Task: estimate the WC result for Co (Fm-3m).
Answer: D(E) averaged from about 0.2 eV below to about 0.2 eV above E_F 1.127 states/eV per atom, Fermi-surface average of v_F 3.789 10⁵ m/s, near-E_F spin polarization -73.73 % and largest local spin magnetic moment μ_spin 1.668 μ_B
Experiment gives Co (cubic close-packed (fcc), nanocrystalline, Fm-3m) an ordered moment of 1.8 μB (film, 21.6 nm, for Co, 300 K, SQUID magnetometry).

Task: estimate the rSCAN result for NiFe (C2/m) (under uniaxial strain of +3% in the [010] direction).
Answer: D(E) averaged from about 0.2 eV below to about 0.2 eV above E_F 0.834 states/eV per atom, Fermi-surface average of v_F 3.108 10⁵ m/s, near-E_F spin polarization -65.74 % and largest local spin magnetic moment μ_spin 2.956 μ_B
As measured, unstrained Fe0.5Ni0.5 (alloy, Fm-3m) has an ordered moment of 2.6 μB (for Fe, neutron diffraction and magnetometry).

Q: What does PBE give for Pd2Ni2SiGe3 (Pm) (-1% biaxial strain in the (001) plane)?
A: The D(E) averaged from about 0.2 eV below to about 0.2 eV above E_F is 0.336 states/eV per atom, the E_strain is 1.962 meV/atom and the avg. in-plane stress (+ = tension) is -1.914 GPa.

Task: estimate the optB88-vdW result for a freestanding sheet of IrO₂.
Answer: D(E) averaged from about 0.2 eV below to about 0.2 eV above E_F 0.868 states/eV per atom and average in-plane Young's modulus Y_2D 131.6 N/m

Q: What does BLYP give for La₃Sc (Imm2) (under uniaxial strain of -1.2% in the [010] direction) (remark: doubtful: the average over energy may be far from the value at the Fermi level itself, and can even change the other way)?
A: The D(E) averaged from about 0.2 eV below to about 0.2 eV above E_F is 1.890 states/eV per atom.

Task: estimate the PBE result for PdCoOTe (R3m).
Answer: D(E) averaged from about 0.2 eV below to about 0.2 eV above E_F 0.617 states/eV per atom, Fermi-surface average of v_F 3.376 10⁵ m/s, near-E_F spin polarization -29.56 % and largest local spin magnetic moment μ_spin 1.924 μ_B

Q: What does rev-vdW-DF2 give for Pb₂NiN₂ (I4/mmm) (at a pressure of 8 GPa)?
A: The D(E) averaged from about 0.2 eV below to about 0.2 eV above E_F is 0.839 states/eV per atom.

Task: estimate the revPBE result for CoSn₂ (I4/mcm) (+3% biaxial strain parallel to (001)).
Answer: D(E) averaged from about 0.2 eV below to about 0.2 eV above E_F 0.499 states/eV per atom

Task: estimate the r2SCAN result for SrZnSi₃ (I4mm).
Answer: D(E) averaged from about 0.2 eV below to about 0.2 eV above E_F 0.286 states/eV per atom

Q: What does PBEsol give for FeNiB₂ (Pmc2₁) (+0.75% biaxial strain parallel to (001)) (remark: doubtful)?
A: The D(E) averaged from about 0.2 eV below to about 0.2 eV above E_F is 0.197 states/eV per atom.

Task: estimate the PBE result for TaWO4 (Cmmm).
Answer: D(E) averaged from about 0.2 eV below to about 0.2 eV above E_F 0.450 states/eV per atom

Q: What does PBE give for PbZnSSe (Pmm2) (cell parameters taken from PbCdSSe) (remark: doubtful)?
A: The D(E) averaged from about 0.2 eV below to about 0.2 eV above E_F is 0.024 states/eV per atom.

Q: What does PBEsol give for HfTi₂NbN₄ (Pmm2) (at a pressure of 4.5 GPa)?
A: The D(E) averaged from about 0.2 eV below to about 0.2 eV above E_F is 0.375 states/eV per atom.

Task: estimate the TPSS result for AuIn₂Sn₂Sb (R3m) (+2.4% biaxial strain parallel to (0001)).
Answer: D(E) averaged from about 0.2 eV below to about 0.2 eV above E_F 0.458 states/eV per atom

Q: What does WC give for Sc2V2GeSi (P4mm) (+2% uniaxial strain along [100])?
A: The D(E) averaged from about 0.2 eV below to about 0.2 eV above E_F is 0.948 states/eV per atom, the near-E_F spin polarization is 1.82 % and the largest local spin magnetic moment μ_spin is 0.158 μ_B.

Task: estimate the LDA result for L12 Ag₃Au.
Answer: D(E) averaged from about 0.2 eV below to about 0.2 eV above E_F 0.296 states/eV per atom

Q: What does r2SCAN give for Hf₂Zr₃N₅ (R3̄m) (+1% axial strain along [010] at fixed cross-section)?
A: The D(E) averaged from about 0.2 eV below to about 0.2 eV above E_F is 0.314 states/eV per atom, the E_strain is 1.755 meV/atom and the uniaxial stress σ (positive in tension) is 4.732 GPa.

Task: estimate the LDA result for VTa₃Si₄ (Pmm2) (cell parameters taken from HfTa₃Si₄).
Answer: D(E) averaged from about 0.2 eV below to about 0.2 eV above E_F 0.467 states/eV per atom

Q: What does r2SCAN give for Al₂B₂N₃Sb (Amm2)?
A: The D(E) averaged from about 0.2 eV below to about 0.2 eV above E_F is 0.160 states/eV per atom.

Q: What does LDA give for PbHgSSe (P4/mmm)?
A: The D(E) averaged from about 0.2 eV below to about 0.2 eV above E_F is 0.245 states/eV per atom and the Fermi-surface average of v_F is 6.811 10⁵ m/s.

Q: What does LDA give for Sr₂AsH (P4/mmm) (remark: doubtful)?
A: The D(E) averaged from about 0.2 eV below to about 0.2 eV above E_F is 0.030 states/eV per atom.

Q: What does PBE give for Cr₄CN₃ (Cmmm)?
A: The D(E) averaged from about 0.2 eV below to about 0.2 eV above E_F is 0.742 states/eV per atom, the near-E_F spin polarization is 39.79 % and the largest local spin magnetic moment μ_spin is 1.794 μ_B.

Q: What does LDA give for a sheet of NbSeTe?
A: The D(E) averaged from about 0.2 eV below to about 0.2 eV above E_F is 0.700 states/eV per atom.

Q: What does PBE give for Si4GeC3 (P-43m) (+2% uniaxial strain along [111], other dimensions held) (remark: doubtful)?
A: The D(E) averaged from about 0.2 eV below to about 0.2 eV above E_F is 0.104 states/eV per atom.